Crystal & Space group & Case & Theory & Volume [Å³/atom] & experimental value \\
\hline
orthorhombic Co$_{6}$AgAl$_{2}$ & Fmmm & - & DFT (PBEsol) & 11.7 & - \\
monoclinic C$_{8}$H$_{6}$S$_{2}$ & P2$_{1}$/c & - & r²SCAN+D3(BJ) & 11.4 & volume 11.96 Å³/atom (173 K, diffraction) \\
W4AgRhAl6 & #164 & - & DFT (PBEsol) & 14.4 & - \\
LaNiSn & P-62m & - & DFT (PBEsol) & 21.3 & - \\
rhombohedral SnGe$_{3}$Si$_{10}$ & R3m & (0001)-plane biaxial strain: -1% & DFT (PBEsol) & 21.1 & - \\
Sn2Zr2O & P4/mmm & - & r2SCAN meta-GGA & 19.9 & - \\
orthorhombic MnCoC$_{2}$ & Amm2 & under 6 GPa pressure & HSE06 hybrid DFT & 8.4 & - \\
orthorhombic Ga$_{3}$N$_{2}$P & Cmc2$_{1}$ & - & r2SCAN meta-GGA & 13.9 & - \\
monoclinic TaRh$_{2}$ & C2/m & - & PET-OMat-S (machine-learned potential) & 15.3 & - \\
orthorhombic Zr$_{2}$Te & Cmcm & - & HSE06 hybrid DFT & 22.1 & - \\
tetragonal CdSn$_{2}$Se$_{2}$Te & I4/mmm & - & OFR2 & 26.6 & - \\
tetragonal Ca$_{2}$NiAu$_{3}$Ga$_{4}$ & P$\bar{4}$m2 & (100)-plane biaxial strain: +1.2% & r2SCAN meta-GGA & 19.5 & - \\
rhombohedral InGa$_{4}$Al$_{2}$P$_{7}$ & R3m & - & SevenNet-0 (machine-learned potential) & 21.6 & - \\
tetragonal LuNb$_{2}$Al$_{4}$ & I4/mmm & - & HSEsol & 17.8 & - \\
trigonal ordered Cd$_{0.625}$Hg$_{0.375}$S & P3m1 & (11$\bar{2}$0)-plane biaxial strain: -1.6% & r2SCAN meta-GGA & 25.4 & - \\
rhombohedral Pt$_{3}$PdSe$_{8}$ & R$\bar{3}$m & - & r²SCAN+D3(BJ) & 22.3 & - \\